DFT results

* Y3CrO6 (R-3, #148): r²SCAN mean atomic volume 13.4 A^3/atom
* PbAl2O4 (Ama2, #40): r²SCAN mean atomic volume 14.2 A^3/atom; vs experiment: volume 14.14 Å³/atom (diffraction)
* Lu2Co12P7 (P-6, #174): r²SCAN mean atomic volume 11.6 A^3/atom
* AgIn2AsTe2 (I-4m2, #119): r2SCAN+rVV10 mean atomic volume 31.6 A^3/atom
* Mn3Ni5 (Cmmm, #65): r²SCAN mean atomic volume 11.5 A^3/atom
* Ag4Bi2O5 (Pnna, #52): HSE06 mean atomic volume 17.5 A^3/atom; vs experiment: volume 16.22 Å³/atom (diffraction)
* DyTaO4 (P-1, #2): r²SCAN mean atomic volume 12.4 A^3/atom; vs experiment: DyTaO4 (P2/c): volume 12.36 Å³/atom (diffraction)
* B35 CoSn: PBEsol mean atomic volume 16.4 A^3/atom